{"compound": "Hf1 Lu1 O6 Ta1", "space_group": "P4₂nm, tetragonal", "method": "DFT (PBEsol)", "bulk modulus [GPa]": 208}
{"compound": "Al1 Mg1 Rh1 Ti1", "space_group": "F4̄3m, cubic", "method": "DFT-LDA", "bulk modulus [GPa]": 150}
{"compound": "ordered CdS₀.₅Se₀.₂₅Te₀.₂₅", "space_group": "I4̄2m, tetragonal", "method": "DFT (PBEsol)", "bulk modulus [GPa]": 53}
{"compound": "Cd5 S1 Se5 Zn1", "space_group": "R3, rhombohedral", "method": "PET-MAD-S 1.6 (machine-learned potential)", "bulk modulus [GPa]": 52}
{"compound": "ordered Ta₁.₅Nb₀.₅WCu", "space_group": "Pmm2, orthorhombic", "method": "DFT (PBEsol)", "bulk modulus [GPa]": 221}
{"compound": "Ge1 In1 La1 Si1", "space_group": "P3m1, trigonal", "method": "HSE12", "bulk modulus [GPa]": 68}
{"compound": "S1 Se2 Te3 Zn6", "space_group": "P3m1, trigonal", "method": "Stillinger-Weber (force field)", "bulk modulus [GPa]": 83}
{"compound": "Ga2 Mg1 Te4", "space_group": "R3̄m, rhombohedral", "method": "rVV10", "bulk modulus [GPa]": 29}
{"compound": "Be3MgS3Se", "space_group": "P3m1", "method": "BLYP+U", "bulk modulus [GPa]": 70}
{"compound": "Ba2 Fe1 O6 Sc1", "space_group": "Fm3̄m, cubic", "method": "DFT (PBEsol)", "remark": "not the ground state", "bulk modulus [GPa]": 160}
{"compound": "Au3NbSe2Te2", "space_group": "Cmm2", "method": "DFT (PBEsol)", "bulk modulus [GPa]": 35}
{"compound": "marcasite FeS₂", "system": "under an applied pressure of 8 GPa", "observed": "FeS2 (Pnnm): bulk modulus = 146.5 GPa (powder, high-pressure X-ray diffraction)", "method": "r2SCAN meta-GGA", "bulk modulus [GPa]": 193}
{"compound": "ordered In₀.₅Al₀.₅P₀.₂₅Sb₀.₇₅", "space_group": "R3m, rhombohedral", "method": "DFT (PBEsol)", "bulk modulus [GPa]": 52}
{"compound": "Ca2Rh3Al", "space_group": "R-3m", "method": "DFT (PBEsol)", "bulk modulus [GPa]": 118}
{"compound": "Sn2 Sr1", "space_group": "I4₁/amd, tetragonal", "method": "DFT (PBEsol)", "bulk modulus [GPa]": 38}
{"compound": "Mo1 Nb1 Ru1 Ti1", "space_group": "F4̄3m, cubic", "method": "DFT (PBEsol)", "bulk modulus [GPa]": 229}
{"compound": "Hf2 Mo1", "space_group": "P3̄m1, trigonal", "method": "SevenNet-l3i5 (machine-learned potential)", "bulk modulus [GPa]": 129}
{"compound": "Al1 Ba2 O6 Ta1", "space_group": "Fm3̄m, cubic", "method": "DFT (PBEsol)", "bulk modulus [GPa]": 176}
{"compound": "S3 Sb1 Tl1", "space_group": "Cmc2₁, orthorhombic", "method": "PET-OMat-S+D3(BJ) (machine-learned potential)", "bulk modulus [GPa]": 37}
{"compound": "Cd2 Hg1 Mn1 S4", "space_group": "R3m, rhombohedral", "method": "PET-OMat-S (machine-learned potential)", "remark": "not the ground state", "bulk modulus [GPa]": 54}
{"compound": "Cu2 Ga3 Ni1 Zr3", "space_group": "P6̄2m, hexagonal", "method": "PET-OMat-S (machine-learned potential)", "bulk modulus [GPa]": 122}
{"compound": "Mg2 Rh1", "space_group": "C2/c, monoclinic", "method": "HSE06 hybrid DFT", "bulk modulus [GPa]": 89}
{"compound": "B1 Cd2 Cl2 Cs1 O3", "space_group": "R32, rhombohedral", "method": "DFT (PBEsol)", "bulk modulus [GPa]": 24}
{"compound": "Ca2BiNbO6", "space_group": "C2/m", "method": "DFT (PBEsol)", "bulk modulus [GPa]": 139}
{"compound": "Cs1 Se1 Te1 Y1", "space_group": "R3m, rhombohedral", "method": "DFT (PBEsol)", "bulk modulus [GPa]": 33}
{"compound": "La2 O6 Pb1 Sn1", "space_group": "R3̄, rhombohedral", "method": "DFT (PBEsol)", "bulk modulus [GPa]": 93}
{"compound": "Ga2 La1 Pd1 Si1", "space_group": "Imm2, orthorhombic", "method": "DFT (PBEsol)", "bulk modulus [GPa]": 106}
{"compound": "Te4 Ti3", "space_group": "R3̄m, rhombohedral", "method": "rVV10", "bulk modulus [GPa]": 35}
{"compound": "Ru1 Y1", "space_group": "Pm3̄m, cubic", "method": "DFT (PBEsol)", "bulk modulus [GPa]": 124}
{"compound": "Cu1 S1 Te1 Y1", "space_group": "Cm, monoclinic", "method": "DFT (PBEsol)", "bulk modulus [GPa]": 70}
{"compound": "Cs2 H6 Sn1", "space_group": "P3̄m1, trigonal", "method": "DFT (PBEsol)", "bulk modulus [GPa]": 17}
{"compound": "Hf1 In1 Nb1 Ti1", "space_group": "P4mm, tetragonal", "method": "DFT (PBEsol)", "bulk modulus [GPa]": 118}